Formula, Space group, System, observed, Method, Remark, Result
CdSr2TeO6, "Fm-3m, No. 225", -, "CdSr2TeO6 (P21/c): band gap = 3.8 eV (powder, diffuse reflectance)", DFT-HSE06, -, calculated smallest direct gap 3.307 eV
Ga5As4Sb, I-4m2, -, -, PET-OMat-S (machine-learned potential), without LO-TO splitting, top optical phonon 255 cm⁻¹
B2 ZnSc, -, -, -, PET-OMat-S (machine-learned potential), -, highest zone-centre vibration of the computed cell 205.4 cm⁻¹
RbAgTl2BrCl3, Pm, on the lattice of RbKTl2BrCl3, -, LAK, -, calculated smallest direct gap 3.158 eV